AlB6N4P3 [R3m] by HSE06 hybrid DFT -> calculated widest gap near the Fermi level 0.616 eV, calculated gap between filled and empty levels 0.616 eV
In2Ga4P5As [P3m1], Pb substituting for Ga (site 2 of 4), 6.25% Pb by revPBE0 (remark: doubtful: the run may have ended in a false, metastable or unconverged electronic or spin state) -> calculated widest gap near the Fermi level 0.489 eV, calculated gap between filled and empty levels 0.000 eV, net spin moment of the cell 0.000 μB, largest spin moment on one atom 0.000 μB
orthorhombic TiZr$_{2}$SiO$_{8}$ [Cmm2], Nb-on-Zr substitution (NbZr) (site 1 of 2), 1 out of 8 by r2SCAN meta-GGA (remark: doubtful) -> calculated widest gap near the Fermi level 1.543 eV
fergusonite yttrium niobate [C2/c] by HSE06 hybrid DFT -> calculated widest gap near the Fermi level 5.240 eV, calculated gap between filled and empty levels 5.240 eV; vs experiment: optical gap 4.3 eV (luminescence excitation spectrum)
monoclinic K$_{2}$P$_{2}$O$_{5}$F$_{2}$ [C2/c], Sb-on-P substitution (SbP), 1 out of 8 by HSE06 hybrid DFT -> calculated widest gap near the Fermi level 5.137 eV, calculated gap between filled and empty levels 5.137 eV
monoclinic ordered Ga$_{0.375}$Al$_{0.625}$As [Pm] by r2SCAN meta-GGA -> calculated widest gap near the Fermi level 1.776 eV, calculated gap between filled and empty levels 1.776 eV
β-copper gallium oxide, In-on-Ga substitution (InGa), dopant: In, 25% by sX-LDA -> calculated widest gap near the Fermi level 1.442 eV, calculated gap between filled and empty levels 1.442 eV; vs experiment: undoped CuGaO2 (Pna21): band gap 1.47 eV (powder, diffuse reflectance absorption edge)
roquesite (copper indium sulfide) by HSE06 hybrid DFT -> calculated widest gap near the Fermi level 1.315 eV, calculated gap between filled and empty levels 1.315 eV; vs experiment: band gap 1.54 eV (chalcopyrite)
LiScC2O6 [R-3], neutral C vacancy, 30-atom cell by r²SCAN+D3(BJ) -> calculated widest gap near the Fermi level 2.787 eV, calculated gap between filled and empty levels 1.280 eV
tetragonal Ga$_{7}$P$_{2}$As$_{5}$ [I-4m2], Sb-on-As substitution (SbAs) (site 3 of 3), 1 out of 10 by HSE06 hybrid DFT -> calculated widest gap near the Fermi level 1.483 eV, calculated gap between filled and empty levels 1.483 eV
rhombohedral In$_{2}$CaAs$_{2}$O$_{7}$ [R32], S-on-O substitution (SO) (2-fold site), dopant: S, 3.57% by MVS -> calculated widest gap near the Fermi level 3.283 eV, calculated gap between filled and empty levels 3.283 eV
monoclinic GaInSTe [Pm], Cl-on-Te substitution (ClTe) (4-fold site), 1 out of 8 by HSE06 hybrid DFT -> calculated widest gap near the Fermi level 0.715 eV, calculated gap between filled and empty levels 0.000 eV
reidite (ZrSiO4) [I41/a], Fe substituting for Zr, 1 in 8 by DFT (PBEsol) (remark: doubtful: the moment doesn't fit the electron count, so bands are partly filled on this k-mesh) -> calculated widest gap near the Fermi level 2.110 eV, calculated gap between filled and empty levels 0.000 eV; vs experiment: undoped ZrSiO4 (I41/amd): band gap 7.1 eV (estimate from synchrotron-excited luminescence spectra)
AlNaP$_{2}$Se$_{6}$, As-on-P substitution (AsP) in a sheet, dopant: As, 7.14% by HISS (remark: doubtful: the step to a band edge, which was taken from another method's bands, may not hold here) -> calculated widest gap near the Fermi level 3.487 eV, calculated gap between filled and empty levels 3.487 eV
tetragonal ordered Hg$_{0.2}$Zn$_{0.8}$S [I-4], neutral native Zn interstitial (Zn$_{i}$), 40-atom simulation cell by r²SCAN+D4 -> calculated widest gap near the Fermi level 1.240 eV, calculated gap between filled and empty levels 0.882 eV
Y3CuSiSe7 [P63], neutral Y vacancy, 24-atom cell by HSE06 hybrid DFT (remark: doubtful: the moment doesn't fit the electron count, so bands are partly filled on this k-mesh) -> calculated widest gap near the Fermi level 1.953 eV, calculated gap between filled and empty levels 0.000 eV, net spin moment of the cell 1.167 μB, largest spin moment on one atom 0.376 μB
Ba2MgTeO6 [Fm-3m], Sc substituting for Ba, 1 in 8 by HSE06 hybrid DFT -> calculated widest gap near the Fermi level 3.200 eV, calculated gap between filled and empty levels 0.000 eV
rhombohedral AlGa$_{7}$As$_{7}$Sb [R3m], neutral Sb antisite on the As site (SbAs) (site 3 of 7), 48-atom simulation cell by M06-SX -> calculated widest gap near the Fermi level 0.667 eV, calculated gap between filled and empty levels 0.667 eV
cubic ordered Zr$_{0.75}$Ti$_{0.25}$O$_{2}$ [P-43m], Hf-on-Ti substitution (HfTi), 1 out of 4 by r²SCAN+D3(BJ) -> calculated widest gap near the Fermi level 3.965 eV, calculated gap between filled and empty levels 3.965 eV
Sc2TaNbO8 [P2], Y substituting for Sc (site 2 of 2), 1 in 4 by SCAN -> calculated widest gap near the Fermi level 4.177 eV, calculated gap between filled and empty levels 4.177 eV
chalcopyrite cadmium germanium arsenide, Ru-on-Ge substitution (RuGe), dopant: Ru, 25% by MN15 -> calculated widest gap near the Fermi level 1.946 eV, calculated gap between filled and empty levels 1.946 eV; vs experiment: undoped CdGeAs2 (I-42d): band gap 0.57 eV
triclinic Hg$_{5}$CdSeTe$_{5}$ [P1], neutral Se antisite on the Hg site (SeHg) (site 4 of 5), 24-atom simulation cell by HISS -> calculated widest gap near the Fermi level 0.759 eV, calculated gap between filled and empty levels 0.759 eV
In2Al6P5As3 [P3m1], neutral In-on-P antisite (site 5 of 5), 48-atom cell by HSE06 hybrid DFT (remark: doubtful: the moment doesn't fit the electron count, so bands are partly filled on this k-mesh) -> calculated widest gap near the Fermi level 0.739 eV, calculated gap between filled and empty levels 0.000 eV, net spin moment of the cell 1 μB, largest spin moment on one atom 0.175 μB
CsAuTe2Se [C2/c] by HSE06 hybrid DFT -> calculated widest gap near the Fermi level 1.383 eV, calculated gap between filled and empty levels 1.383 eV
MgAu2F8 [C2/m] by DD-r²SCANH -> calculated widest gap near the Fermi level 6.545 eV, calculated gap between filled and empty levels 6.545 eV
monoclinic Zn$_{5}$SSe$_{3}$Te [Cm] by PBE0-1/3 -> calculated widest gap near the Fermi level 2.582 eV, calculated gap between filled and empty levels 2.582 eV
monoclinic Al$_{3}$InP$_{2}$As$_{2}$ [Cm], Sb-on-P substitution (SbP) (next to 3 Al and 1 In), 1 out of 8 by DSH -> calculated widest gap near the Fermi level 2.240 eV, calculated gap between filled and empty levels 2.240 eV
trigonal ZnCdMg$_{2}$S$_{4}$ [P3m1], neutral Zn-site vacancy (VZn) (site 2 of 2), 48-atom simulation cell by optPBE-vdW (remark: doubtful: the moment doesn't fit the electron count, so bands are partly filled on this k-mesh) -> calculated widest gap near the Fermi level 1.742 eV, calculated gap between filled and empty levels 0.000 eV
BaCu3O4 [Cmmm], As substituting for Cu (site 2 of 2), 1 in 12 by PBE0-1/3 (remark: doubtful: the moment doesn't fit the electron count, so bands are partly filled on this k-mesh) -> calculated widest gap near the Fermi level 2.793 eV, calculated gap between filled and empty levels 0.000 eV, net spin moment of the cell 3.5 μB, largest spin moment on one atom 0.703 μB
LiP [P21/c] by HSE06 hybrid DFT -> calculated widest gap near the Fermi level 1.484 eV, calculated gap between filled and empty levels 1.484 eV
1T-titanium(IV) sulfide, Li-on-Ti substitution (LiTi), 1 out of 9 by HSE06 hybrid DFT -> calculated widest gap near the Fermi level 0.658 eV, calculated gap between filled and empty levels 0.000 eV; vs experiment: undoped TiS2 (CdI2 type, P-3m1): band gap 0.3 eV (single crystal)
chalcopyrite copper aluminum telluride, Mn-on-Cu substitution (MnCu), 1 out of 8 by HSE06 hybrid DFT -> calculated widest gap near the Fermi level 1.603 eV, calculated gap between filled and empty levels 0.000 eV, net spin moment of the cell 4.001 μB, largest spin moment on one atom 4.181 μB; vs experiment: undoped CuAlTe2 (I-42d): band gap 2.06 eV